## monoclinic LaYO$_2$(CN$_2$) (space group P2/m)
HSE06 results
calculated E$_g$: 5.05 eV

## orthorhombic Be$_2$PN$_3$ (space group Cmc2$_1$)
DD-RSH-CAM results
calculated E$_g$: 7.32 eV

## monoclinic Na$_9$CaZr$_{24}$N$_{36}$ (space group P2)
r2SCAN results
calculated E$_g$: 0.00 eV

## triclinic CdZn$_3$In$_4$Ge$_4$N$_{12}$ (space group P1)
DD-r²SCANH with spin-orbit coupling results
calculated E$_g$: 2.17 eV

## BeAl2O4 (space group Fd-3m)
HSEsol results
calculated E$_g$: 8.80 eV
measured: BeAl2O4 (chrysoberyl, Pnma): band gap = 9.0 eV (single crystal)

## Mg3W4Se4S4Cl6 (space group P3)
HSE06 with spin-orbit coupling results
calculated E$_g$: 1.97 eV

## tetragonal NaBa$_2$Y$_2$Os$_6$Si$_6$ (space group I4/mmm)
r2SCAN results
calculated E$_g$: 0.00 eV

## Ba2PN3 (space group Cmcm)
HSE06 results
calculated E$_g$: 2.61 eV

## orthorhombic KBTeO$_5$ (space group Pna2$_1$)
DD-r²SCANH with spin-orbit coupling results
calculated E$_g$: 5.88 eV

## hexagonal ZnS (space group P6$_3$mc)
r2SCAN results
calculated E$_g$: 2.71 eV
measured: ZnS (F-43m): band gap = 3.7 eV (295 K, optical transmission)

## tetragonal HgZn$_6$BeTe$_8$ (space group P-42m)
r²SCAN+rVV10 results
calculated E$_g$: 1.57 eV

## orthorhombic InBrCl$_2$ (space group Cccm)
HSE06 results
calculated E$_g$: 4.18 eV

## rhombohedral Ga$_{13}$Al$_{14}$Ge$_2$As$_{27}$ (space group R3)
HSEsol results
calculated E$_g$: 1.24 eV

## Be8B2Cl5F17 (space group Pmm2)
r2SCAN results
calculated E$_g$: 5.45 eV

## monoclinic BiV$_3$O$_9$ (space group C2/m)
HSE06 results
calculated E$_g$: 2.66 eV

## triclinic NaTeOF$_5$ (space group P1)
an optimally tuned hybrid with spin-orbit coupling results
calculated E$_g$: 7.21 eV

## tetragonal ZnGa$_2$Se$_2$S$_2$ (space group P-42$_1$m)
r2SCAN results
calculated E$_g$: 1.86 eV

## ScPt5Si (space group P4/mmm)
r2SCAN results
calculated E$_g$: 0.00 eV

## trigonal Ni$_5$Ta$_4$O$_{15}$ (space group P-3)
HSE06 results
calculated E$_g$: 4.65 eV

## orthorhombic KIn$_3$C$_2$ (space group Immm)
r2SCAN results
calculated E$_g$: 0.00 eV

## orthorhombic Sm$_4$Re$_3$Al$_5$ (space group C222$_1$)
r2SCAN results
remark: 4f levels left out
calculated E$_g$: 0.00 eV

## cubic Sr$_2$P$_7$I (space group P2$_1$3)
HSE06 results
calculated E$_g$: 2.82 eV

## orthorhombic Sr$_2$(CO$_3$)(OH)$_2$ (space group Cmcm)
HSE06+D3 results
calculated E$_g$: 5.13 eV

## monoclinic AgTeO$_3$ (space group P2$_1$/c)
HSE06 results
calculated E$_g$: 3.02 eV

## triclinic Tb$_{19}$As$_7$Se$_{18}$ (space group P1)
HSE06 results
remark: 4f levels left out
calculated E$_g$: 0.95 eV

## MnRh2B (space group Pnma)
r2SCAN results
calculated E$_g$: 0.00 eV

## monoclinic TiWO$_4$ (space group P2$_1$/c)
HSE06 results
calculated E$_g$: 0.35 eV

## triclinic ThPa$_3$NbV$_4$Si$_3$O$_{28}$ (space group P1)
r2SCAN results
calculated E$_g$: 2.98 eV

## LaNbO4 (space group I41/amd)
HSE06 results
calculated E$_g$: 5.74 eV
measured: LaNbO4 (monoclinic fergusonite, C2/c): band gap = 4.35 eV (powder, UV-vis diffuse reflectance)

## cubic K$_2$TeSe$_3$ (space group P2$_1$3)
HSE06 results
calculated E$_g$: 2.21 eV

## tetragonal Cu$_2$InAlSe$_4$ (space group I-4)
HSE06 results
calculated E$_g$: 1.50 eV

## monoclinic LuWN$_3$ (space group C2/c)
HSE06 results
calculated E$_g$: 3.14 eV